DFT results

According to GGA-PBEsol, CsKAu2Cl8 [#5] (1/1 superlattice) has a formation energy of -0.99 eV per atom.
At the DFT-LDA level, Ni2Sn2Al [#164] (remark: doubtful: it includes the strain energy of another functional's geometry) shows a formation energy of -0.27 eV per atom.
According to HSE, Li2LaBiSe4 [P2/m] has a mean distance from Li to its 6 nearest neighbours of 2.878 Å.
At the PBEsol+D3 level, Na4SiGeO6 [#8] (2/2 superlattice) shows an electron effective mass of 0.46 electron masses.
At the GGA-PBEsol level, CaMnAsH [#129] shows a density of states within about 0.4 eV of the Fermi level of 0.401 states/eV per atom, a spin polarisation near the Fermi level of -25.72 % and a largest spin moment on one atom of 1.777 μB.
At the GGA-PBEsol level, SnPbSb2O4Cl2 [#38] shows a calculated band gap of 1.56 eV.
According to PBEsol+DMFT, HfTiIr [#74] has a largest lasting moment of a d shell in the paramagnet of 0.120 μB, a largest instantaneous moment of a d shell of 1.596 μB and a mass enhancement of the quasiparticles of 1.078.
According to rVV10, Bi4Te2S [R-3m] has a formation energy of -0.23 eV per atom.
According to GGA-PBEsol, Sr3Ca3Sn2O [#156] (1/1 superlattice) (remark: doubtful: the average over energy may be far from the value at the Fermi level itself, and can even change the other way) has a density of states within about 0.4 eV of the Fermi level of 0.321 states/eV per atom.
According to PET-OMAD-S+D3(BJ) (machine-learned potential), LuScH2Br4 [#187] (1/1 superlattice) has a bulk modulus of 35 GPa.
According to SOGGA, Na2SrS2 [#164] has a hole mass (harmonic mean over directions) of 0.828 m_e.
At the N12-SX level, Cs3Rb3TeSe5 [#157] (1/1 superlattice) shows a median energy of the optical transitions of 6.832 eV.
According to MACE-MPA-0 (machine-learned potential), rutile GeO2 [P42/mnm] has a volume of 9.7 Å³ per atom. Experiment gives GeO2 (P42/mnm) a volume of 9.22 Å³/atom (diffraction).
According to HSE, AgAlS2 [#156] has a formation energy of -0.83 eV per atom.
According to r²SCAN, CuAl2Ru2 [#13] (2/2 superlattice) has a volume of 13.5 Å³ per atom.
At the rev-vdW-DF2 level, Sn4S4Se3Te [#156] shows a calculated band gap of 0.00 eV.